Task: estimate the PBEsol result for C15 NbCr2.
Answer: D(E) averaged from about 0.2 eV below to about 0.2 eV above E_F 1.091 states/eV per atom

Q: What does PET-OMat-S (machine-learned potential) give for Ge1 Pt4 Si3 (Cm, monoclinic)?
A: The average volume per atom is 15.7 Å³ per atom.

Q: What does PBE give for Al1 Zn1 (R-3m, rhombohedral) ((0001) plane strained biaxially by +2%)?
A: The cell length a is 2.929 angstrom, the c lattice constant is 13.09 angstrom, the mass per unit volume is 4.731 g/cm³, the mean nearest-neighbor separation is 2.760 angstrom, the minimum first-shell coordination distance d_min of Zn is 2.760 angstrom and the longest center-to-vertex distance in the Zn coordination polyhedron is 2.929 angstrom.

Task: estimate the HSE06 result for a 2D slab of S1 Se1 Sn4 Te2 (constrained to the Ge4SSeTe2 lattice).
Answer: theoretical E_gap 0.00 eV

Q: What does MACE-MPA-0 (machine-learned potential) give for S1 Se2 Zn3 (I-4m2, tetragonal) ([001] axis strained by -3%, remaining dimensions unchanged) (remark: without LO-TO splitting)?
A: The highest optical phonon frequency at Γ is 285 1/cm.

Task: estimate the r²SCAN+D3(BJ) result for Al1 B3 N2 P2 (P3m1, trigonal).
Answer: average volume per atom 10.8 Å³ per atom

Task: estimate the PBE result for Sr2CaGa3Ge3H3 (R3).
Answer: average volume per atom 19.4 Å³ per atom

Task: estimate the PBEsol result for Ag1 Al2 Cu1 (P-6m2, hexagonal) ((0001) plane strained biaxially by -1.5%).
Answer: D(E) averaged from about 0.2 eV below to about 0.2 eV above E_F 0.229 states/eV per atom and mean biaxial stress (tension positive) -3.597 GPa

Task: estimate the PBEsol result for a 2D slab of Bi1 Cl4 Li1.
Answer: in-plane ⟨Y_2D⟩ 18.41 N/m

Task: estimate the PBE result for LuAP (C2/m, monoclinic) (under 6 GPa) (remark: doubtful).
Answer: reciprocal of the direction-averaged inverse hole effective mass 1.281 mₑ

Q: What does PBE give for a 2D slab of S1 Se1 Sn2 (uniaxial Δa/a_0 = -1.2%, with a the shortest lattice vector)?
A: The E_strained − E_unstrained is 0.716 meV/atom and the in-plane uniaxial stress (+ tensile, − compressive) is -0.418 N/m.

Task: estimate the MACE-MPA-0 (machine-learned potential) result for HfTa2NbO8 (Imm2).
Answer: formation energy per atom -2.94 eV atom⁻¹

Q: What does PET-OMAD-S (machine-learned potential) give for Hg3 S2 Se1 (P-3m1, trigonal) (constrained to the Pb3S2Se lattice) (remark: without LO-TO splitting)?
A: The highest optical phonon frequency at Γ is 115 1/cm.

Q: What does PET-MAD-S 1.6 (machine-learned potential) give for GaAlAsSb (R3m) (at 2 GPa) (remark: without LO-TO splitting)?
A: The highest optical phonon frequency at Γ is 339 1/cm.

Q: What does PW91 give for Zn3InGaO6 (R3m)?
A: The conduction-band effective mass is 0.17 mₑ.
Experimentally, Zn3InGaO6 (R-3m) has an electron mass of 0.2 m_e (Seebeck coefficient against carrier density).

Task: estimate the PET-OMat-S (machine-learned potential) result for Ge1 Hf3 (Pm-3n, cubic) (constrained to the Nb3Ge lattice).
Answer: longitudinal wave speed c_L in a polycrystal 4.536 km/s, polycrystalline shear wave velocity 2.304 km/s and Debye temperature Θ_D from the average sound velocity 297.4 K

Q: What does PBE give for Al7 Ir1 Pt4 (P2/m, monoclinic) (under 8 GPa)?
A: The D(E) averaged from about 0.4 eV below to about 0.4 eV above E_F is 0.314 states/eV per atom.

Q: What does LDA give for C1 F1 Hg1 K1 O3 (P-6m2, hexagonal)?
A: The average volume per atom is 14.0 Å³ per atom.

Q: What does optB88-vdW give for WC-type NbN (P-6m2) (-1% biaxial strain in the (0001) plane)?
A: The theoretical E_gap is 0.00 eV.
Measurements on unstrained NbN (phase not stated) find a band gap of 0 eV (a metal, no gap).

Task: estimate the PBE+U result for F18 Ni7 Sr2 (P-1, triclinic).
Answer: formation energy per atom -2.74 eV atom⁻¹

Task: estimate the HSE06 result for SrMnO3 (Pm-3m) (at 4.5 GPa).
Answer: highest spin magnetic moment among all atomic sites 2.489 μB
In the lab, SrMnO3 (cubic, Pm-3m) at ambient pressure shows an ordered moment of 2.6 μB (for Mn, 77 K).

Q: What does PBE give for Ga3 P1 Sb2 (P3m1, trigonal)?
A: The theoretical E_gap is 0.00 eV.

Q: What does LDA give for PbSiAs2 (P3m1)?
A: The cell length a is 4.336 angstrom, the c lattice constant is 6.398 angstrom, the mass per unit volume is 6.140 g/cm³ and the mean nearest-neighbor separation is 2.506 angstrom.

Q: What does HSE06 give for HgZnSiS4 (I-4) (on the lattice of HgZnSiSe4)?
A: The theoretical E_gap is 2.17 eV.